Computed values

Co4NiGe (No. 187) by GGA-PBEsol → ΔE_f 0.0 eV per atom
TiSSe, sheet, on the lattice of ZrSSe by r2SCAN meta-GGA → ionisation energy 6.1 eV
GeTiO4 (No. 65) by GGA-PBEsol → V/N 10 Å³/atom
Tl2CdSnTe4 (No. 121), +0.75% uniaxial strain parallel to [110] by MACE-MPA-0 (machine-learned potential) → V/N 35 Å³/atom [experiment: unstrained Tl2CdSnTe4 (I-42m): volume = 32.02 Å³/atom (175 K, diffraction)]
Sn3SiC4 (No. 215), +1% equibiaxial strain in (001) by GGA-PBEsol → crystallographic density D_x 6.194 g/cm^3, mean nearest-neighbour distance 2.026 angstrom, min. C–1NN distance 1.935 angstrom, longest center-to-vertex distance in the C coordination polyhedron 2.178 angstrom, out-of-plane strain ε_⊥ for the (001) orientation -0.907 %
In4TeSeS2 (No. 156) by DFT-LDA → lowest zone-center optical phonon frequency (negative if imaginary) 20.18 cm^-1
La2PbSiO6 (I4/m) by MACE-MPA-0 (machine-learned potential) (remark: without LO-TO splitting) → highest optical phonon frequency at Γ 687 cm^-1
rock-salt strontium telluride, -1.2% equibiaxial strain in (111) by GW (G0W0 from PBE) → calculated energy gap 2.6 eV [experiment: unstrained SrTe (Fm-3m): smallest direct gap = 3.6 eV (optical spectroscopy)]
cubic cesium lead chloride by HSE06 hybrid DFT → calculated E_g (direct) 2.913 eV
Mg2PCl (No. 160), -1.2% equibiaxial strain in (0001) by HSE06@PBE → calculated E_g (direct) 1.008 eV
Cs2NaFe3F12 (No. 12) by PBE+U → magnetization M 0.3 μ_B/atom
Ge2Si5 (No. 160) by GGA-PBE → calculated E_g (direct) 0.910 eV
CoNi2Si6 (No. 71) by GGA-PBEsol → electronic DOS g(E_F) 0.144 states/eV per atom
2H-CuAlO2 (P63/mmc) by rigid-ion Morse (force field) → V/N 10 Å³/atom [experiment: volume = 9.99 Å³/atom (diffraction)]
Cs2Rb2Cl3Br (No. 99), -0.8% equibiaxial strain in (100) by r2SCAN meta-GGA → mean high-frequency relative permittivity 2.612
zeta phase FeZn13, under biaxial strain of +2% in the (001) plane, other dimensions fixed by DFT-LDA → calculated energy gap 0.0 eV
tetragonal lead titanate (No. 99), +3% uniaxial strain parallel to [100] by GGA-PBE → E_strain 4.462 meV atom⁻¹, longitudinal stress in uniaxial tension (+) or compression (−) 3.421 GPa
YOCl (yttrium oxychloride) (No. 129) by DFT-LDA → crystallographic density D_x 4.907 g/cm^3, mean nearest-neighbour distance 2.458 angstrom, unit-cell edge length a 3.828 angstrom, c 6.485 angstrom, ⟨d_NN⟩ (Y site, 4-fold coordination) 2.212 angstrom [experiment: a = 3.908, c = 6.605 Å (tetragonal, PbFCl type, single crystal)]
cubic cesium lead iodide by HSE06@PBE → calculated E_g (direct) 1.960 eV
Ca3Zr3Sn2C2 (No. 115), -1% equibiaxial strain in (100) by GGA-PBEsol → c 9.276 angstrom, crystallographic density D_x 5.381 g/cm^3, mean nearest-neighbour distance 2.484 angstrom, min. C–1NN distance 2.197 angstrom, longest center-to-vertex distance in the C coordination polyhedron 2.440 angstrom, out-of-plane strain ε_⊥ for the (100) orientation 0.411 %
MoSTe, nanosheet, +2% uniaxial strain along the shortest lattice vector by GGA-PBEsol (remark: doubtful) → ionisation energy 5.8 eV
Ca2MgH4Bi2O10 (No. 2) by GGA-PBEsol → m_e* 0.51 m0
Se2MoO9 (No. 65) by PET-OMat-S (machine-learned potential) → B_0 121 GPa
ZrIn8 (No. 139) by GGA-PBE → mean density of states in a window of roughly ±0.2 eV centred on E_F 0.723 states/eV per atom